With MACE-MPA-0 (machine-learned potential), we obtain for Sc3PTe2 in C2/c a frequency of the lowest Γ-point optical mode (negative values denote imaginary frequencies) of 66.83 cm⁻¹.
With PET-OMat-S (machine-learned potential), we obtain for the Sc-Pt-Ga compound Sc5Pt4Ga in P4/mmm a compression modulus of 118 GPa.
Calculations on the copper aluminum fluoride CuAlF6 in P-3 with optPBE-vdW (remark: doubtful) yield a net magnetization of 0.08 μB per atom.
Calculations on Sr2Ca2Mg2P2BiSb in Cm with DFT (PBEsol) yield a theoretical band-gap energy of 0.65 eV.
Calculations on YAlCl6 in C2 (-1% biaxial strain in the (001) plane) with PET-OMat-S+D3(BJ) (machine-learned potential) yield a mean atomic volume of 25.5 Å³ per atom.
Calculations on CaPbMo2O8 in I-4 with DFT (PBEsol) yield a theoretical band-gap energy of 2.63 eV.
With PET-OMat-S (machine-learned potential), we obtain for antifluorite dimagnesium carbide (uniaxial [111] strain of +1%) an E(ε) − E(0) of 0.373 meV per atom and a uniaxial tensile stress (negative in compression) of 0.904 GPa.
With rVV10, we obtain for C6H8Al2O4 in P-1 a theoretical min. direct gap of 3.398 eV.
With DFT (PBEsol), we obtain for the Au-Pd-Ni-Sn compound AuPd2NiSn2 in P3m1 a DOS within ~0.2 eV of E_F of 0.382 states/eV per atom.
Calculations on ordered BaZr0.5Ti0.5N2 in P4mm with r2SCANh yield a theoretical band-gap energy of 1.85 eV.
With PET-MAD-S 1.6 (machine-learned potential), we obtain for MgHg4S2Se3 in Imm2 a frequency of the lowest Γ-point optical mode (negative values denote imaginary frequencies) of 20.69 cm⁻¹.
Calculations on bismuth telluride (Bi2Te3) in P-3m1 (-2% equibiaxial strain in (0001)) with mBEEF yield an average electron effective mass of 0.13 m_e. Experimentally, unstrained Bi2Te3 (tetradymite, R-3m) has an electron mass of 0.58 m_e (density-of-states).
With DFT (r2SCAN), we obtain for the tantalum tungsten boride TaW2B4 in Immm (+2.25% shear deformation between [100] and [010]) a mean nearest-neighbor separation of 2.043 Å, a d_min(B–first shell) of 1.823 Å and a d_max from B to its first coordination shell of 1.824 Å.
With SCAN, we obtain for the Ta-Ti compound TaTi2 in Cmmm a theoretical band-gap energy of 0.00 eV.
Calculations on ordered In0.25Ga0.75N in R3m with hybrid DFT (HSE06) yield a theoretical band-gap energy of 1.71 eV. In the lab, In0.25Ga0.75N (alloy, P63mc) shows a band gap of 2.55 eV (film, 105 nm, 295 K, optical transmission).
With SCAN, we obtain for Ni2Cu4Al9 in P-3m1 (remark: doubtful: it includes the strain energy of another functional's geometry) an E_form of -0.44 eV atom⁻¹.
Calculations on the Fe-Co-Pd compound Fe2CoPd3 in P2/m with PET-OMat-S (machine-learned potential) (remark: without LO-TO splitting) yield an ω_max(Γ) of 238 cm⁻¹.
With DFT (PBEsol), we obtain for the Li-Th-Bi compound Li2ThBi2 in P-3m1 (under 1 GPa) a theoretical band-gap energy of 0.39 eV.
Calculations on the V-Cu-Fe compound V5CuFe4 in P4/mmm with DFT (r2SCAN) (remark: doubtful: it relaxed to a cell whose proportions differ from the given one's by over 8%) yield a frequency of the lowest Γ-point optical mode (negative values denote imaginary frequencies) of 83.73 cm⁻¹.
Calculations on the Rh-Co-Ni compound RhCo5Ni4 in P3m1 with DFT (PBEsol) yield a net magnetization of 1.14 μB per atom.
With DFT (r2SCAN), we obtain for Bi4Ti3O12 in I4/mmm (at 7.5 GPa) a unit-cell edge length a of 3.780 Å, a length of lattice vector c of 31.84 Å, a calculated density of 8.551 g/cm^3, a mean nearest-neighbor separation of 2.017 Å, a d_min(Bi–first shell) of 2.268 Å and a d_max from Bi to its first coordination shell of 2.855 Å. Measurements on Bi4Ti3O12 (Aurivillius, I4/mmm) at ambient pressure find a = 3.866 Å. Measurements on Bi4Ti3O12 (tetragonal, I4/mmm) at ambient pressure find a density of 7.96 g/cm³.
With PBEsol+DMFT, we obtain for ordered Fe3Sn0.5Ge0.5 in P4/mmm a highest long-lived on-site d-electron moment in the paramagnetic (PM) phase of 2.021 μ_B and a maximum equal-time d-shell moment of 2.439 μ_B.
Calculations on Ca2CoOsO6 in I4/m with AM05 yield a DOS within ~0.2 eV of E_F of 0.806 states/eV per atom, a spin polarisation of the electronic states near the Fermi level of -12.69 % and a maximum site-projected spin moment of 2.392 μ_B.
With WC, we obtain for Li2Ba2AsBi in P-6m2 a theoretical band-gap energy of 0.55 eV.
Calculations on the nickel silver selenide Ni4AgSe8 in F-43m with PET-OMat-S (machine-learned potential) yield a compression modulus of 58 GPa.
With optB88-vdW, we obtain for the indium bismuth selenide InBiSe2 in Cm (remark: doubtful: it includes the strain energy of another functional's geometry) an energy per atom referenced to the R3m-ordered phase with 40% unlike pairs of -16.94 meV per atom.
With GFN1-xTB (tight binding), we obtain for ordered Sn0.375Si0.625 in Pmm2 an arithmetic mean of the Voigt and Reuss shear moduli of 25.96 GPa, a Young's modulus E in the Hill approximation of 69.77 GPa, a VRH Poisson's ratio of 0.344, a Vickers hardness (empirical model) of 3.920 GPa, a longitudinal sound velocity v_l (polycrystalline) of 5.194 km/s and a polycrystalline transverse sound velocity of 2.533 km/s.
Calculations on the Ca-Ag-Ga-Sn compound Ca2Ag2GaSn3 in Cm (under 0.5 GPa) with SevenNet-l3i5 (machine-learned potential) yield a mean atomic volume of 24.1 Å³ per atom.
With evGW0@r2SCAN, we obtain for ordered Ga0.625Al0.375Te0.375Se0.625 in P3m1 (under 2 GPa) a theoretical band-gap energy of 1.25 eV.
Calculations on BaCu3InS4 in Ama2 with PET-OMat-S (machine-learned potential) yield a frequency of the lowest Γ-point optical mode (negative values denote imaginary frequencies) of 20.49 cm⁻¹.
With DFT (PBEsol), we obtain for the Ti-Cu compound Ti2Cu3 in P4/nmm a DOS within ~0.2 eV of E_F of 0.477 states/eV per atom, a spin polarisation of the electronic states near the Fermi level of -5.51 % and a maximum site-projected spin moment of 0.245 μ_B.
Calculations on Cu2Bi2TiO4SeS in Cmcm with DFT (PBEsol) yield a mean atomic volume of 14.4 Å³ per atom.